DFT results

Within PW91, ordered Sc<sub>0.5</sub>Ga<sub>0.5</sub>N (R-3m) ((10-10) in-plane biaxial strain of +1%, no out-of-plane cell relaxation) is found to have a theoretical band gap of 1.5 eV.

CaZrO<sub>2</sub>I<sub>2</sub> (P4mm) (at a pressure of 1 GPa) was studied in PBE+D3(BJ), where its theoretical band gap equals 1.0 eV.

GaBNP (P3m1) was studied in LDA, where its theoretical band gap equals 0.4 eV.

Within r2SCAN0, SrLa<sub>2</sub>TiO<sub>6</sub> (R32) is found to have a theoretical band gap of 4.6 eV.

TaZrGe2 (Pmm2) was studied in LDA, where its theoretical band gap equals 0.0 eV.

GaCu (P3m1) was studied in PBE, where its theoretical band gap equals 0.0 eV.

CaMgRb<sub>2</sub>F<sub>6</sub> (Fm-3m) (-0.5% uniaxial strain parallel to [001]) was studied in PBE, where its theoretical band gap equals 6.8 eV.

Within GW (G₀W₀@PBE), Ge<sub>2</sub>SnMgO<sub>4</sub> (P4mm) (at a pressure of 3 GPa) is found to have a theoretical band gap of 2.2 eV.

InAl<sub>5</sub>N<sub>5</sub>Sb (P3m1) (ε<sub>biax</sub> = +2% in the (0001) plane) was studied in PBE+D3(BJ), where its theoretical band gap equals 0.0 eV.

Within GW (G₀W₀@PBEsol), GeSi<sub>5</sub>C<sub>6</sub> (P3m1) is found to have a theoretical band gap of 2.5 eV.

Within LAK, ordered LiTa<sub>0.5</sub>Nb<sub>0.5</sub>O<sub>3</sub> (R3) is found to have a theoretical band gap of 4.1 eV.

BaSnO<sub>2</sub> (Cmc2<sub>1</sub>) was studied in rVV10, where its theoretical band gap equals 1.4 eV.

Within GW (G₀W₀@PBE), rutile SnO<sub>2</sub> is found to have a theoretical band gap of 2.8 eV. When it is measured, the band gap is 3.6 eV (n-type).

Within PBEsol, SrTiO<sub>3</sub> (P4mm) (at a pressure of 15 GPa) is found to have a theoretical band gap of 1.9 eV. Experimentally, SrTiO3 (perovskite) has a band gap of 3.2 eV (n-type anode, band-gap light photon energy).

NiCu<sub>2</sub>Zn (P4/mmm) (ε<sub>biax</sub> = -1% in the (001) plane) was studied in r2SCAN, where its theoretical band gap equals 0.0 eV.

ordered Hf<sub>0.5</sub>Zr<sub>0.5</sub>TaO<sub>4</sub> (Pm) was studied in HSE06, where its theoretical band gap equals 0.0 eV.

BaAg<sub>2</sub>SnS<sub>4</sub> (I222) (ε<sub>biax</sub> = +0.5% in the (001) plane) was studied in PBEsol, where its theoretical band gap equals 0.3 eV. Measurements on unstrained BaAg2SnS4 (orthorhombic, I222) find a band gap of 1.77 eV (single crystal).

ordered Mg<sub>0.75</sub>Hg<sub>0.25</sub>Se<sub>0.25</sub>S<sub>0.25</sub>Te<sub>0.5</sub> (P3m1) was studied in WC, where its theoretical band gap equals 0.4 eV.

MgGeN<sub>2</sub> (R-3m) (+1.6% uniaxial strain parallel to [0001]) was studied in GW (G₀W₀@PBE), where its theoretical band gap equals 3.3 eV. In experiments on MgGeN2 (Pna21), the band gap is 4.28 eV (film, optical transmittance).

hexagonal La<sub>2</sub>O<sub>3</sub> (P-3m1) (-2% uniaxial strain parallel to [0001]) was studied in r2SCAN+D3(BJ), where its theoretical band gap equals 4.2 eV. Experimentally, unstrained La2O3 (P-3m1) has a band gap of 6.0 eV (approximate).

Within HSE06@PBE, Li<sub>8</sub>GeO<sub>6</sub> (R-3) is found to have a theoretical band gap of 6.0 eV.

Within HSE06, an isolated sheet of MnCl<sub>2</sub> is found to have a theoretical band gap of 4.7 eV.

ordered HfSnSe<sub>1.5</sub>S<sub>2.5</sub> (Cm) (+4.5% [010]/[100] shear strain) was studied in TASK, where its theoretical band gap equals 0.2 eV.

A sheet of Zr3S5Te was studied in HSEsol (remark: doubtful: the step to a band edge, which was taken from another method's bands, may not hold here), where its theoretical band gap equals 0.6 eV.